Computed values

When monoclinic LiYO2 is calculated with DFT-r2SCAN, the volume per atom is 13.0 Å^3/atom. When LiYO2 (P21/c) is measured, the volume is 12.87 Å³/atom (diffraction). We ran DFT-r2SCAN on ordered ZnTe0.875S0.125 (space group F-43m) and found that its volume per atom is 27.4 Å^3/atom. We ran r2SCAN+rVV10 on Sb2F7 (space group P2_1/m) and found that its volume per atom is 14.8 Å^3/atom. When In8(AsClF5)(AsF6)7 (space group P1) is calculated with DFT-r2SCAN, the volume per atom is 15.5 Å^3/atom. When Cr2C (space group Pnnm) is calculated with DFT-PBEsol, the volume per atom is 9.5 Å^3/atom. When Au2(SeO3)2(SeO4) (space group Cmc21) is calculated with r2SCAN+D4, the volume per atom is 14.7 Å^3/atom. When NaMgSb (space group P4/nmm) is calculated with DFT-r2SCAN, the volume per atom is 27.3 Å^3/atom. Experimentally, it has a volume of 27.57 Å³/atom (diffraction). When Sc3Ni2In4 (space group P-6) is calculated with DFT-r2SCAN, the volume per atom is 19.2 Å^3/atom. When stumpflite (PtSb) is calculated with r2SCAN+rVV10, the volume per atom is 20.6 Å^3/atom. Measurements on PtSb (P63/mmc) find a volume of 20.20 Å³/atom (diffraction). We ran DFT-r2SCAN on Mg3Ag4Sn (space group P4/mmm) and found that its volume per atom is 18.6 Å^3/atom. We ran DFT-r2SCAN on Ba24Zr5RuO36 (space group P-3) and found that its volume per atom is 18.2 Å^3/atom. We ran DFT-r2SCAN on MgIn2GeN4 (space group Pmn2_1) and found that its volume per atom is 13.6 Å^3/atom. We ran DFT-r2SCAN on ZrIn (space group P4/mmm) and found that its volume per atom is 21.9 Å^3/atom. We ran DFT-r2SCAN on CdZn4O5 (space group Cmc21) and found that its volume per atom is 12.6 Å^3/atom. We ran DFT-r2SCAN on MnIn31O32 (space group I4mm) and found that its volume per atom is 18.1 Å^3/atom. When V6Ni16Si7 (space group Fm-3m) is calculated with DFT-r2SCAN, the volume per atom is 11.5 Å^3/atom.